Compound, Space group, System, Theory, Remark, Result, measured
SnZnS2, #166, -, MACE-MPA-0 (machine-learned potential), -, V/N 20.6 Å³ per atom, -
ScGaAl2N4, #10, -, HSE06, -, ΔEf -1.19 eV atom⁻¹, -
Ga2FeAsS3, Cm, -, AM05, not the ground state, density of states within about 0.2 eV of the Fermi energy 0.586 states/eV per atom; degree of spin polarisation around EF -36.06 %; largest atomic spin magnetic moment 3.333 μ_B, -
GaAl3N2P2, #156, -, optB88-vdW, -, V/N 16.0 Å³ per atom, -
AlB2-type manganese diboride, -, -, rev-vdW-DF2, doubtful: it includes the strain energy of another functional's geometry, ΔEf -0.30 eV atom⁻¹, "formation enthalpy -63.4 kJ/mol, or -0.219 eV per atom (at 298 K, by high-temperature solution calorimetry)"
Ti2RhPtGa2, #187, biaxially strained by +1.6% in the (0001) plane, SevenNet-l3i5 (machine-learned potential), -, V/N 15.6 Å³ per atom, -
SiGe9, #119, "[110] axis strained by +1.6%, remaining dimensions unchanged", r²SCAN+rVV10, -, calculated energy gap 0.44 eV, -
Na2AgBi, #63, -, PBEsol, without LO-TO splitting, highest-frequency Γ mode without LO–TO splitting 185 1/cm, -
PbRuTeO6, #149, "under biaxial strain of +2% in the (0001) plane, other dimensions fixed", r²SCAN, -, lowest optical-branch frequency at the BZ center (negative for an imaginary mode) 60.16 1/cm, -
BeMg3Te2S2, #8, -, r²SCAN+D3(BJ)-ATM, doubtful: it includes the strain energy of another functional's geometry, ΔEf -1.13 eV atom⁻¹, -
HfTiMoAg, P4mm, -, LDA, -, calculated energy gap 0.00 eV, -
Ruddlesden-Popper Ba2ZrO4, I4/mmm, "-4.5% biaxial strain in the (001) plane, other dimensions held", evGW@r²SCAN, -, calculated energy gap 5.05 eV, -
BeZnSi2P4, #82, -, mBJ, doubtful, conduction-band effective mass 0.42 m_0, -
Zr2CoGe, P21/m, -, HSE06, -, lowest optical-branch frequency at the BZ center (negative for an imaginary mode) 97.47 1/cm, -
WMo2Pt, #123, -, EAM (force field), -, V/N 16.8 Å³ per atom, -
CdCo3O4, #160, -, PBEsol, not the ground state, magnetic moment per atom 1.07 Bohr magnetons per atom, -
SiPtO4, #109, -, DSH, -, calculated energy gap 4.06 eV, -
B2PSb, R3m, -, PET-OMAD-S (machine-learned potential), -, K0 129 GPa, -
NbTiMo2Si4, #6, -, TM, doubtful: it includes the strain energy of another functional's geometry, ΔEf -0.61 eV atom⁻¹, -
MgScSe2, #123, -, PBEsol, -, density of states within about 0.2 eV of the Fermi energy 0.401 states/eV per atom; average electron speed at the Fermi level 5.978 10⁵ m/s; GH 40.71 GPa; VRH-averaged elastic modulus E 103.2 GPa; C11 134.5 GPa; C12 61.46 GPa, -
PtBiTe, #31, -, PBEsol, -, ΔEf -0.33 eV atom⁻¹, -
Ca3Al4Zn2, #189, -, r²SCAN, -, calculated energy gap 0.00 eV, -
CdBe2STe2, #21, -, SOGGA, -, V/N 20.4 Å³ per atom, -
B4AlP3As2, #160, -, PBEsol, without LO-TO splitting, highest-frequency Γ mode without LO–TO splitting 758 1/cm, -
Mg7ZnSn4, P-43m, -, PBEsol, -, V/N 25.0 Å³ per atom, -
stannic selenide (SnSe2), #166, -, HSE06+D3(BJ), -, lowest optical-branch frequency at the BZ center (negative for an imaginary mode) 112.5 1/cm, -
MoNb2AlC2, P3m1, -, PET-OMat-S (machine-learned potential), -, GH 113.3 GPa; VRH-averaged elastic modulus E 284.7 GPa; C11 336.2 GPa; C12 105.6 GPa; C13 140.5 GPa; C33 308.7 GPa, -
KTlSn2Br6, R3, -, vdW-DF-cx, doubtful: it relaxed to a cell whose proportions differ from the given one's by over 8%, V/N 36.4 Å³ per atom, -
Ge2Al3GaO8, #1, -, HSE06, doubtful: it includes the strain energy of another functional's geometry, mixing energy relative to GeGa2O4 and GeAl2O4 in the Ama2 structure 1.392 meV/atom, -
BeZn3Te4, #121, biaxially strained by -2% in the (001) plane, r²SCAN, -, strain energy Es 5.455 meV/atom; ⟨σ∥⟩ (tension positive) -1.664 GPa, -
SrCaF2Br2, #2, -, PBEsol, doubtful, hole effective mass (harmonic mean over directions) 1.305 m_0, -
Ga2Al2As3Sb, #35, +1% axial strain in the [010] direction, MN15, -, V/N 24.1 Å³ per atom, -